Calculations on Sc5GaAs6 in P4/mmm with PET-OMAD-S (machine-learned potential) yield a ΔE_f of -1.15 eV/atom. With PET-MAD-S 1.6 (machine-learned potential), we obtain for La3Se4 in R-3m (remark: doubtful: it includes the strain energy of another functional's geometry) a ΔE_f of -2.22 eV/atom. In the lab, La3Se4 (I-43d) shows a formation enthalpy of -1340 kJ/mol (298 K). With TM, we obtain for CdMoF6 in P63/mmc (remark: doubtful: it includes the strain energy of another functional's geometry) a ΔE_f of -2.10 eV/atom. Calculations on Hf2VMoN2 in Amm2 with PBEsol yield a ΔE_f of -1.03 eV/atom. Calculations on NiFe2TiO6 in R3 with HSE06 yield a ΔE_f of -1.98 eV/atom. With HSE06, we obtain for Ni2AuIn in P4/mmm (remark: doubtful: it includes the strain energy of another functional's geometry) a ΔE_f of -0.13 eV/atom. With PET-MAD-S 1.6 (machine-learned potential), we obtain for Ga5AlN2P4 in P3m1 a ΔE_f of -0.38 eV/atom. With rev-vdW-DF2, we obtain for NbPt2Se6 in C2/m a ΔE_f of -0.42 eV/atom. With MACE-MPA-0 (machine-learned potential), we obtain for Zr2CoRh in Cmmm a ΔE_f of -0.52 eV/atom. Calculations on Ti4FeCo3 in P4/mmm with r2SCAN (remark: doubtful) yield a ΔE_f of -0.39 eV/atom. Calculations on LuAl2CNO in R-3m with MS2 (remark: doubtful: it includes the strain energy of another functional's geometry) yield a ΔE_f of -1.68 eV/atom. With PBEsol, we obtain for Au4Ge in I-42m a ΔE_f of 0.08 eV/atom.